First-principles data

monoclinic Bi2OSeCl2 in Cm was studied in MACE-MPA-0+D3(BJ) (machine-learned potential), where its cell volume per atom equals 24.7 A^3/atom.

Within PBEsol, orthorhombic SnZn2Hf2 in Cmmm is found to have a cell volume per atom of 18.0 A^3/atom.

rhombohedral RbBrF2 in R-3m (ε_biax = -1.5% in the (0001) plane) was studied in vdW-DF-cx, where its cell volume per atom equals 25.7 A^3/atom.

Within rVV10, HgF in I4/mmm (at 4 GPa) is found to have a cell volume per atom of 17.5 A^3/atom. Experiment gives HgF (I4/mmm) at ambient pressure a volume of 18.25 Å³/atom (diffraction).